DFT results

| Crystal | Space group | Case | Functional | Remark | Result | observed |
|---|---|---|---|---|---|---|
| Co2AgCu2 | R-3m | +2.4% biaxial strain in the (0001) plane | LDA | - | total magnetic moment per atom 0.65 μ_B/atom | - |
| β-WP2 | - | - | PBE | - | DOS near EF (about ±0.2 eV) 0.175 states/eV per atom | - |
| CoCl2 | - | freestanding sheet, +2% uniaxial strain in its plane, at right angles to a shortest lattice vector, other dimensions held | PBE | - | lowest zone-center optical phonon frequency (negative if imaginary) 146.6 1/cm | - |
| half-Heusler LiZnP | - | - | revPBE | - | atomic volume 16.3 Å3/atom | volume 16.08 Å³/atom (diffraction) |
| Mo2SeS3 | - | sheet, +2.4% uniaxial strain along a shortest lattice vector | PBE | - | hole conductivity effective mass (directional harmonic mean) 2.742 m0; energy difference ΔE with respect to the unstrained lattice 5.613 meV per atom; in-plane uniaxial stress (+ tensile, − compressive) 2.561 N/m | - |
| Nd2CuO4 | I4/mmm | - | PBE | doubtful | DOS near EF (about ±0.2 eV) 0.298 states/eV per atom; spin polarisation in the vicinity of the Fermi level 49.22 % | - |
| Ta2WMo2 | Fmmm | +1.6% uniaxial strain along [001] | PBEsol | - | distance from Mo to its farthest first-shell neighbor 3.217 angstrom; average Poisson strain -0.531 % | - |
| wurtzite GaN | P63mc | +2% uniaxial strain along [1-100], other dimensions held | WC | - | energy difference ΔE with respect to the unstrained lattice 3.940 meV per atom | - |
| ordered Cd0.5Zn0.5Cl2 | C2/m | +1.5% shear strain between [010] and [001] | PBE+D3(BJ) | - | energy difference ΔE with respect to the unstrained lattice 0.320 meV per atom; shear stress 0.309 GPa | - |
| HfTiO4 | P-4m2 | - | HSE03 | - | calculated energy band gap 3.71 eV | HfTiO4 (orthorhombic, Pbcn): optical gap 3.42 eV (nanostructure, nanocrystalline sputtered film, allowed indirect transition, optical transmission) |
| Ca2SnGeF8 | P4mm | - | r2SCAN+rVV10 | - | a-axis lattice constant 4.118 angstrom; lattice constant c 9.716 angstrom; D_calc 4.267 g cm⁻³; mean nearest-neighbour distance 2.155 angstrom | - |
| HfTiZr2S8 | C222 | +1.5% biaxial strain in the (100) plane | GFN1-xTB (tight binding) | doubtful | hole conductivity effective mass (directional harmonic mean) 0.735 m0 | - |